| compound | space group | system | measured | functional | magnetic moment [μB per atom] |
|---|---|---|---|---|---|
| Heusler Co2MnGa | Fm-3m | +1.6% uniaxial strain along [110], other dimensions held | unstrained Co2MnGa (Fm-3m): saturation moment per atom 1.018 μB (single crystal, 5 K, SQUID magnetometry) | HSE06 hybrid DFT | 1.88 |
| NiCs2F5 | P4/mmm | -3.6% uniaxial deformation along [001], cell otherwise fixed | - | DFT (PBEsol) | 0.00 |
| CuMnF6 | R-3 | in the unit cell of MnAgF6 | - | r²SCAN+rVV10 | 0.50 |
| GaFe5 | C2/m | +2.4% uniaxial deformation along [010], cell otherwise fixed | - | HSE06 hybrid DFT | 2.35 |
| L12 Ni3Pt | Pm-3m | +1.5% equibiaxial strain in (001) | unstrained Ni3Pt (Cu3Au type, Pm-3m): saturation moment per atom 0.415 μB (0 K, ordered state) | r²SCAN+rVV10 | 0.72 |
| MnC2N2S2 | P-1 | - | - | LDA+U | 0.00 |
| CoTaZrSi2 | F222 | - | - | MGGAC | 0.41 |
| RhRuFeGe | F-43m | - | - | r2SCAN meta-GGA | 1.16 |